{"compound": "alpha-TeO2", "method": "HSE06", "calculated E_g (direct) [eV]": 4.25, "calculated E_g (with SOC) [eV]": 4.09, "expt.": "smallest direct gap 3.79 eV (alpha-TeO2 (paratellurite), powder, diffuse reflectance spectroscopy), optical gap 3.75 eV (α)"}
{"compound": "AgGe2P3", "space_group": "Cc", "method": "HSE06", "calculated E_g (direct) [eV]": 0.64}
{"compound": "KLiBeF4", "space_group": "R3", "method": "r²SCAN+rVV10", "calculated E_g (direct) [eV]": 7.72}
{"compound": "TlCuHfSe3", "space_group": "Cmcm", "method": "HSE06", "calculated E_g (direct) [eV]": 1.34, "theoretical density [g cm⁻³]": 7.83, "E_compound − E_competing phases [meV/atom]": -11}
{"compound": "KBa4Ta3S12", "space_group": "P1", "method": "r²SCAN+rVV10", "calculated E_g (direct) [eV]": 3.09}
{"compound": "AcBO3", "space_group": "P63mc", "method": "HSE06", "calculated E_g (direct) [eV]": 6.00}
{"compound": "SrTi(PO4)2", "space_group": "C2/c", "method": "HSE06", "calculated E_g (direct) [eV]": 4.56}
{"compound": "HfOS", "space_group": "P4/nmm", "method": "r²SCAN+rVV10", "calculated E_g (direct) [eV]": 1.46}